DFT results

| Crystal | Space group | Case | Method | Result | expt. |
|---|---|---|---|---|---|
| ScPd2Au | #123 | - | DFT (PBEsol) | near-Fermi-level density of states (DOS, window half-width ≈ 0.2 eV) 0.194 states/eV per atom; ⟨v_F⟩ 3.816 10⁵ m/s; G_H 74.11 GPa; modulus of elasticity (Hill average) 194.0 GPa; elastic modulus C11 238.5 GPa; elastic modulus C12 133.1 GPa | - |
| CaNiS2 | Cmcm | - | HSEsol | volume 19.5 A^3/atom | - |
| Mg2CdZnTe4 | I-42m | - | DFT (PBEsol) | ε(0) 9.6 | - |
| PbSnO3 | #148 | - | DFT-LDA | theoretical band-gap energy 3.16 eV | PbSnO3 (Fd-3m): band gap = 2.8 eV (powder, UV-vis diffuse reflectance) |
| PbCl4 | I-42m | at 3 GPa | HSE06+D3 | a 5.056 Å; lattice parameter c 10.43 Å; mass density 4.348 g/cm^3; mean nearest-neighbour distance 2.365 Å; d_min(Cl–first shell) 2.365 Å; distance from Cl to its farthest first-shell neighbor 2.365 Å | - |
| Au3In | Pmmn | - | MS0 | volume 17.7 A^3/atom | volume = 17.98 Å³/atom (diffraction) |
| Sn9C | #160 | - | HISS | volume 30.7 A^3/atom | - |
| Si4C3Ge | #215 | - | WC | volume 12.7 A^3/atom | - |